{"compound": "CdZnO2", "space_group": "P3m1", "system": "+2% biaxial strain in the (0001) plane", "method": "DFT (PBEsol)", "frequency of the lowest Γ-point optical mode (negative values denote imaginary frequencies) [cm⁻¹]": 69.82}
{"compound": "calcite-type BInO3", "space_group": "R-3c, #167", "method": "DFT (PBE)", "frequency of the lowest Γ-point optical mode (negative values denote imaginary frequencies) [cm⁻¹]": 148.4, "mean electronic dielectric constant ε_∞": 3.688, "directionally averaged long-wavelength refractive index": 1.921, "refractive index difference n_e − n_o": -0.140, "observed": "refractive index 1.7521 (along c, minimum-deviation prism)"}
{"compound": "Ag2P", "space_group": "P6/mmm", "method": "MACE-MPA-0 (machine-learned potential)", "frequency of the lowest Γ-point optical mode (negative values denote imaginary frequencies) [cm⁻¹]": -81.79}
{"compound": "cubic InP", "space_group": "F-43m, #216", "system": "under uniaxial strain of +2.4% in the [001] direction, other dimensions fixed", "method": "DFT (PBEsol)", "frequency of the lowest Γ-point optical mode (negative values denote imaginary frequencies) [cm⁻¹]": 286.1}
{"compound": "trigonal CdHgS2", "space_group": "P3m1, #156", "system": "under biaxial strain of +2.4% in the (10-10) plane", "method": "DFT-LDA", "frequency of the lowest Γ-point optical mode (negative values denote imaginary frequencies) [cm⁻¹]": 34.10}
{"compound": "tetragonal Al5AsP4", "space_group": "I-4m2, #119", "method": "PET-OMAD-S (machine-learned potential)", "frequency of the lowest Γ-point optical mode (negative values denote imaginary frequencies) [cm⁻¹]": 81.15}
{"compound": "monoclinic AlBiNb", "space_group": "Cc, #9", "method": "PET-OMat-S (machine-learned potential)", "frequency of the lowest Γ-point optical mode (negative values denote imaginary frequencies) [cm⁻¹]": 44.76}
{"compound": "tetragonal CuGaSeTe", "space_group": "P4/mmm, #123", "method": "r2SCAN meta-GGA", "frequency of the lowest Γ-point optical mode (negative values denote imaginary frequencies) [cm⁻¹]": -42.05}
{"compound": "MgSnO3", "space_group": "Pm-3m", "method": "DFT (PBE)", "frequency of the lowest Γ-point optical mode (negative values denote imaginary frequencies) [cm⁻¹]": -250.3, "mean electronic dielectric constant ε_∞": 4.348}
{"compound": "SnSiGe2", "space_group": "I-42d", "system": "-1% uniaxial strain along [001]", "method": "GFN1-xTB (tight binding)", "frequency of the lowest Γ-point optical mode (negative values denote imaginary frequencies) [cm⁻¹]": 38.76}
{"compound": "wurtzite CSi", "system": "+3.38% [0001]/[1-100] shear strain", "method": "DFT (PBEsol)", "frequency of the lowest Γ-point optical mode (negative values denote imaginary frequencies) [cm⁻¹]": 253.2, "mean electronic dielectric constant ε_∞": 7.146, "directionally averaged long-wavelength refractive index": 2.673, "observed": "unstrained CSi (2H, P63mc): electronic permittivity 6.84 (along c), refractive index 2.6686 (at 500 nm)"}
{"compound": "rhombohedral AlCuO6Ti2", "space_group": "R3, #146", "method": "r2SCAN+D3(BJ)", "frequency of the lowest Γ-point optical mode (negative values denote imaginary frequencies) [cm⁻¹]": 89.79}